Simulation summary

With HSE06@PBE, we obtain for SnSi2O6 [C2/c] a theoretical E_g^dir of 4.902 eV.

With HSE06@PBE, we obtain for a two-dimensional structure of tungsten molybdenum sulfide WMo2S6 [Cm] (N = 2 layers) a theoretical E_g^dir of 2.194 eV.

Calculations on a (010)-oriented surface of ordered Hf0.5Ti0.5O2 [P21/m] (t_film = 5.8 Å) with optB88-vdW yield a theoretical E_g^dir of 4.149 eV.

Calculations on a (11-20)-oriented surface of ilmenite-type NaBiO3 (t_film = 5.6 Å) with hybrid DFT (HSE06) yield a theoretical E_g^dir of 2.532 eV.

Calculations on a two-dimensional structure of Sb2Te3 [R-3m] (N = 2 layers) with hybrid DFT (HSE06) yield a theoretical E_g^dir of 0.619 eV.

Calculations on a (10-10)-oriented surface of gallium aluminum nitride GaAl5N6 [P31m] (t_film = 14.1 Å) with GLLB-SC yield a theoretical E_g^dir of 5.390 eV.

With DFT (LDA), we obtain for a (111)-oriented surface of diamond (C) (film thickness: 8.2 Å, termination: H) a theoretical E_g^dir of 2.857 eV. Experiment gives bulk C (diamond, Fd-3m) a smallest direct gap of 7.02 eV (single crystal, 295 K, reflectance).

Calculations on a (001)-oriented surface of aluminum nitride AlN [Fm-3m] (t_film = 8.1 Å) with DFT (r2SCAN) yield a theoretical E_g^dir of 3.845 eV. In experiments on AlN (F-43m), the smallest direct gap is 5.93 eV (film, spectroscopic ellipsometry).

With DFT (LDA), we obtain for the (001) surface of GeSi4 [C2/m] (8.3 Å film, hydrogen-capped) a theoretical E_g^dir of 1.512 eV.

With DFT-PBE, we obtain for a (001)-oriented surface of scheelite-type LuVO4 [I41/a] (t_film = 8.2 Å) a theoretical E_g^dir of 2.569 eV. In experiments on bulk LuVO4 (I41/amd), the band gap is 3.87 eV (luminescence excitation spectra).

Calculations on the (110) surface of GaAlN2 [P4/mmm] (18.6 Å film) with PBE0@PBE yield a theoretical E_g^dir of 3.319 eV.

Calculations on a two-dimensional structure of lead bromide PbBr2 [Cmce] (N = 2 layers) with HSE06@PBE yield a theoretical E_g^dir of 3.626 eV. Measurements on bulk PbBr2 (Pnma) find a band gap of 4.1 eV (8 K, two-photon excitation spectroscopy).